Crystal	Symmetry	Case	Functional	Remark	Result	expt.
Hg1 Mg1 Se1 Te1	Pmm2, no. 25	-	GGA-PBEsol	-	volume 30.6 Å³ per atom	-
Cr1 F6 Ni1	R-3, no. 148	-	WC	doubtful: it includes the strain energy of another functional's geometry	formation enthalpy -2.14 eV atom⁻¹	-
GdOCl	P4/nmm	+3% uniaxial strain along [001]	r2SCAN meta-GGA	-	volume 17.7 Å³ per atom	-
Ge1 Pd1 Ti1	P-62m, no. 189	+0.8% axial strain in the [0001] direction	HSE06 hybrid DFT	-	volume 15.5 Å³ per atom	unstrained Ge1 Pd1 Ti1 (P-62m): volume = 15.52 Å³/atom (293 K, diffraction)
MgCdZn2S4	I-42m	+0.75% biaxial strain in the (001) plane	HSE06 hybrid DFT	-	calculated band-gap energy 3.17 eV	-
Al2 La1 Lu1 O6	R32, no. 155	-	r2SCAN0	-	calculated band-gap energy 7.83 eV	-
Cl8 O1 P1 Sb1	Pnma, no. 62	-	PET-OMat-S+D3(BJ) (machine-learned potential)	-	volume 26.6 Å³ per atom	volume = 26.86 Å³/atom (diffraction)
Mo3 Si2 V3	R32, no. 155	-	HSE06 hybrid DFT	-	calculated band-gap energy 0.00 eV	-
IrC₆N₆H₃	P-31m, no. 162	-	GGA-PBEsol	-	orientationally averaged effective hole mass (harmonic average) 2.464 m_e; arithmetic mean of the Voigt and Reuss shear moduli 24.19 GPa; Young's modulus E in the Hill approximation 62.95 GPa; stiffness matrix element C11 77.81 GPa; stiffness matrix element C12 28.76 GPa	-
AgRh7	R-3m	-	SevenNet-l3i5 (machine-learned potential)	-	volume 14.7 Å³ per atom	-
Hf3 Nb1 O8	Cmmm, no. 65	+4.5% axial strain in the [010] direction	r2SCAN+SOC	-	density of states within about 0.4 eV of the Fermi energy 0.398 states/eV per atom	-
Cr1 Sb2 Se6	R3, no. 146	-	rev-vdW-DF2	-	volume 25.9 Å³ per atom	-
Co3 Ge4 La2 Ru1	P-4m2, no. 115	-	r2SCAN meta-GGA	-	stiffness matrix element C13 77.45 GPa; stiffness matrix element C33 151.8 GPa; stiffness matrix element C44 70.00 GPa; max. atomic spin moment m_s 0.952 μB; Hill-averaged Poisson ratio 0.260; polycrystalline longitudinal sound velocity 5.014 km s⁻¹	-
Hg1 Mg4 Pb1 Se4 Te2	Cm, no. 8	-1.5% (010) biaxial strain	rSCAN	-	calculated band-gap energy 1.38 eV	-
CSe	P213	-	HSE06+D3	-	crystal density 2.061 g cm⁻³; mean NN distance 1.660 angstrom; mean first-shell distance ⟨R⟩ for the Se site 1.660 angstrom	-
Al2 Ga2 S1 Te5	Cm, no. 8	-	HSE06 hybrid DFT	-	calculated band-gap energy 0.81 eV	-
zircon-type ZrSiO₄	-	-	HSE06 hybrid DFT	-	unit cell dimension a 6.615 angstrom; c 5.972 angstrom; crystal density 4.660 g cm⁻³; mean NN distance 1.708 angstrom	a = 6.607 Å (zircon, X-ray diffraction), density = 4.56 g/cm³ (tetragonal, 293 K)
Hg1 Mg1 Se4 Zn2	I-4, no. 82	-	PET-MAD-S 1.6+D3(BJ) (machine-learned potential)	-	volume 24.8 Å³ per atom	-
Au4 Cu3 Pt1	Pmmm, no. 47	-	PET-OMat-S (machine-learned potential)	without LO-TO splitting	ω_max(Γ) 178 1/cm	-
As2 Ba1 Co6	P4/mmm, no. 123	+2.4% (001) biaxial strain	r2SCAN meta-GGA	-	density of states within about 0.2 eV of the Fermi energy 0.826 states/eV per atom; spin polarization near the Fermi level -51.08 %; max. atomic spin moment m_s 2.080 μB	-
Al2 Cd2 F2 Ge1 O8 Si1	C2, no. 5	-0.8% axial strain in the [010] direction	GGA-PBEsol	-	E_strain 0.504 meV/atom; uniaxial stress σ (positive in tension) -1.849 GPa	-
C₈H₆CrSe₄	P-1, no. 2	-	HSE06 hybrid DFT	-	calculated minimum direct energy gap 2.450 eV; orientationally averaged effective hole mass (harmonic average) 1.796 m_e	-
Au1 Pt2 Sn4	R-3m, no. 166	-	PET-OMat-S (machine-learned potential)	-	formation enthalpy -0.43 eV atom⁻¹	-
Al3 Cr1	I4/mmm, no. 139	-	DFT-LDA	-	volume 13.7 Å³ per atom	-
double perovskite Sr₂AlNbO₆	-	-1.5% (001) biaxial strain	r2SCAN meta-GGA	-	calculated minimum direct energy gap 3.444 eV	-
Ag1 Ir4 Ni3	P-4m2, no. 115	-	MACE-MPA-0 (machine-learned potential)	without LO-TO splitting	ω_max(Γ) 203 1/cm	-
Pd2Ni13	P-1	-	HSE06 hybrid DFT	doubtful: it includes the strain energy of another functional's geometry	formation enthalpy -0.13 eV atom⁻¹	-
Co2 Cu1 V1 Zr2	P2₁/m, no. 11	-	PET-OMat-S (machine-learned potential)	-	arithmetic mean of the Voigt and Reuss shear moduli 62.39 GPa; Young's modulus E in the Hill approximation 163.8 GPa; frequency of the highest optical mode at Γ in the computed cell 302.7 1/cm; energy per atom referenced to the C2/m atomic arrangement -5.057 meV/atom; Hill-averaged Poisson ratio 0.312; polycrystalline longitudinal sound velocity 5.415 km s⁻¹	-
CsIF6	R-3m	-	GGA-PBEsol	-	electron effective mass 2.36 m_e	-
Al2 Ga1 N4 Sc1	C2/m, no. 12	-	GGA-PBEsol	-	calculated minimum direct energy gap 2.097 eV	-
N1 Sn1 Zr3	Cmcm, no. 63	-	MACE-MPA-0 (machine-learned potential)	-	volume 18.3 Å³ per atom	-
Cu3 Hf2 Pt3	Pmmm, no. 47	at 1.5 gigapascals	r2SCAN meta-GGA	-	volume 15.1 Å³ per atom	-